DFT results

crystal, space group, theory, result, experimental value
C15 ZrZn2, Fd-3m, PBEsol, average volume per atom 16 A^3/atom, volume 16.86 Å³/atom (diffraction)
Re2AlSi, P21, r2SCAN, ρ 12.66 g/cm3; cohesive energy per atom 6.07 eV per atom; electronic density of states at the Fermi level N(E_F) 0.623 per eV per atom, -
CsLuGaF7, P4mm, r2SCAN, ρ 4.73 g/cm3; energy above the lowest-energy combination of other phases 112 meV atom⁻¹; cohesive energy per atom 4.86 eV per atom, -
layered α-lithium aluminate, -, "r2SCAN with independent particles and HSE06's gap, at 589 nm", RI at 589 nm 1.68, "LiAlO2 (phase not stated): refractive index 1.606 (at 589 nm, along c)"